delafossite CuFeO2 in R-3m by r2SCANh (remark: the magnetic order is undecided) => magnetic moment 0.00 Bohr magnetons per atom; vs observed: saturation moment per atom 1.25 μB (delafossite, rhombohedral, powder, in a saturating field, 8 K, pulsed-field magnetization)
Sr2CoAlO5 in Ima2 by r2SCAN => magnetic moment 0.00 Bohr magnetons per atom